Computed values

CaRhSi (space group No. 129) was studied in vdW-DF-cx, where its formation energy from the elements equals -0.84 eV atom⁻¹.
SrLa2O4 (space group No. 227) was studied in DFT (PBEsol), where its formation energy from the elements equals -3.21 eV atom⁻¹.
Within mBEEF, EuMgZnAl (space group No. 216) (pressurized to 1.5 GPa) is found to have a volume per atom of 21.0 Å3/atom.
Within r2SCAN meta-GGA, BaCuGe3 (space group No. 42) is found to have a volume per atom of 21.2 Å3/atom.
Pd7In (space group I4/mmm) was studied in MS-B86bl, where its near-Fermi-level density of states (DOS, window half-width ≈ 0.2 eV) equals 1.219 states/eV per atom.
Within DFT (PBEsol), AgLaO2 (space group No. 194) (remark: without LO-TO splitting) is found to have a highest optical phonon frequency at Γ of 440 cm^-1.
MgTiAgIn (space group No. 99) was studied in DFT (PBEsol), where its resistivity ρ at 300 K equals 24.4 μΩ·cm.
Within r2SCAN meta-GGA, ordered CsPbICl1.5Br0.5 (space group No. 38) is found to have an average distance between I and its 2 nearest neighbours of 3.192 Å.
Hf2GeN (space group P63/mmc) (+2.4% biaxial strain in the (0001) plane, other dimensions held) was studied in r2SCAN meta-GGA, where its lowest zone-center optical phonon frequency (negative if imaginary) equals 60.20 cm^-1.
Ta2Nb (space group No. 129) was studied in DFT (PBEsol), where its near-Fermi-level density of states (DOS, window half-width ≈ 0.2 eV) equals 1.392 states/eV per atom.
Within optB86b-vdW, RbCd2BO3Br2 (space group No. 155) is found to have a calculated electronic band gap of 2.44 eV.
TaTiW8 (space group No. 2) was studied in PET-OMAD-S (machine-learned potential), where its G_Hill equals 97.86 GPa, its Young's modulus (Voigt–Reuss–Hill average) equals 260.8 GPa, its maximum phonon frequency at Γ (simulation cell) equals 294.3 cm^-1, its alloy formation enthalpy from the C2/m parent compounds TiW4 and TaW4 equals -0.667 meV atom⁻¹, its ν_VRH equals 0.333 and its isotropic aggregate V_P equals 4.679 km s⁻¹.
Within r2SCAN meta-GGA, Be2CdZnSe2S2 (space group C2) is found to have an average of the 4 shortest interatomic distances from the Be site of 2.222 Å.
Mg3AlB8 (space group No. 191) was studied in HSE06 hybrid DFT, where its formation energy from the elements equals -0.14 eV atom⁻¹.
Zr2TaSiC4 (space group No. 156) ((11-20) plane strained biaxially by +3%) was studied in HSE06 hybrid DFT, where its calculated electronic band gap equals 0.00 eV.
Within rMGGAC, KNaPH (space group P3m1) is found to have a hole effective mass (harmonic mean over directions) of 1.149 m_0.
MgGeS2 (space group No. 166) was studied in PET-OMat-S (machine-learned potential), where its bulk modulus B equals 66 GPa.
Within vdW-DF2, BaSrNBr (space group No. 160) (remark: doubtful) is found to have a hole effective mass (harmonic mean over directions) of 6.198 m_0.
Y2CuZn (space group No. 123) was studied in rMS-RPBEl, where its volume per atom equals 22.1 Å3/atom.
Within HSE06 hybrid DFT, cesium iodate (space group No. 160) (remark: doubtful: two programs disagree under PBEsol) is found to have a calculated direct band gap of 4.561 eV. In the lab, it shows a band gap of 4.2 eV (powder).
Within DFT (PBEsol), GaAl2N3 (space group No. 164) (pressurized to 4 GPa) is found to have a volume per atom of 8.5 Å3/atom.
Within r2SCAN+D3(BJ), Ba2TaO4 (space group No. 139) (pressurized to 4 GPa) is found to have a volume per atom of 15.4 Å3/atom.
manganese metagermanate (space group No. 51) was studied in rVV10 (remark: not the ground state), where its near-Fermi-level density of states (DOS, window half-width ≈ 0.2 eV) equals 0.186 states/eV per atom, its spin polarization near the Fermi level equals 24.52 %, its G_Hill equals 31.98 GPa, its Young's modulus (Voigt–Reuss–Hill average) equals 83.54 GPa, its highest spin moment of any atom equals 3.982 μ_B and its ν_VRH equals 0.306. In experiments on MnGeO3 (orthopyroxene (enstatite type), Pbca), the ordered moment is 4.27 μB (for Mn, 4.2 K, first Mn sublattice, neutron diffraction).
Within r2SCAN meta-GGA, HfTi2Au9 (space group No. 164) is found to have a crystal density of 15.84 g/cm^3, an average nearest-neighbor distance ⟨d_NN⟩ of 2.918 Å, a unit-cell parameter a of 5.879 Å, a lattice constant c of 7.167 Å, an average distance between Ti and its 12 nearest neighbours of 2.935 Å and an average distance between Hf and its 12 nearest neighbours of 2.936 Å.